Calculated properties

r2SCAN meta-GGA run on C11b niobium disilicide in I4/mmm finished: speed of sound (longitudinal, polycrystalline) = 8.066 km s⁻¹, transverse acoustic velocity vT in polycrystalline form = 5.002 km s⁻¹, Debye temperature from elastic constants = 670.9 K; vs experiment: NbSi2 (P6422): Debye temperature 688 K (single crystal, from elastic constants by resonant ultrasound spectroscopy)
DFT (PBEsol) run on orthorhombic CrPd3As2 in Ibam finished: electronic DOS in a window of about ±0.4 eV centered on the Fermi energy = 0.574 states/eV per atom, spin polarization P close to the Fermi level = -16.53 %, maximum local spin moment = 1.732 Bohr magnetons
rev-vdW-DF2 run on monoclinic ordered BeBr1.5I0.5 in Cm finished: calculated minimum direct band gap = 4.785 eV
SCAN+rVV10 run on orthorhombic Co2Pt2Ni in Imm2 finished: net spin moment = 1.1 μ_B/atom